Computed values

1. HgNaSbSe₄ [I4̄, No. 82], at the lattice parameters of NaHgSbS₄: evGW0@r2SCAN computed E_g^dir 2.375 eV
2. Mg2CdO3 [P-6m2]: M11 computed E_g^dir 8.321 eV
3. CdGa2S3Se [P1]: r2SCAN+rVV10 computed E_g^dir 2.486 eV
4. BiSbSe2Te [P21/m]: HSE06+D3(BJ) computed E_g^dir 0.754 eV, reciprocal of the direction-averaged inverse hole effective mass 0.157 m_e, VRH shear modulus G 26.52 GPa, isotropic Young's modulus in the Voigt–Reuss–Hill (VRH) scheme 65.48 GPa, Hill-averaged Poisson ratio 0.234; vs experiment: BiSbSe2Te (tetradymite solid solution, R-3m): band gap = 0.3 eV (77 K, scanning tunneling spectroscopy)
5. ZnMgO₂ [I4₁/amd, No. 141]: SCAN computed E_g^dir 3.806 eV; vs experiment: ZnMgO2 (alloy, P63mc): band gap = 4.5 eV (film)
6. Ga4Al2P3As3 [P-4m2], +4.5% uniaxial strain along [100], other dimensions held: DD-RSH-CAM computed E_g^dir 1.734 eV
7. IrCsS₂ [R3m, No. 160]: GW (G0W0@r2SCAN) computed E_g^dir 2.278 eV
8. In₄S₄TeSe [Imm2, No. 44]: DFT (LDA) computed E_g^dir 1.354 eV
9. AuAsO2 [P21/m]: DD-RSH-CAM computed E_g^dir 3.248 eV
10. AgAuF₆ [R3̄, No. 148]: DFT (LDA) computed E_g^dir 0.731 eV
11. Mg₄SSe₂Te [R3m, No. 160]: hybrid DFT (HSE06) computed E_g^dir 2.332 eV, reciprocal of the direction-averaged inverse hole effective mass 0.486 m_e
12. KGeP [P3m1, No. 156]: DFT (LDA) computed E_g^dir 0.809 eV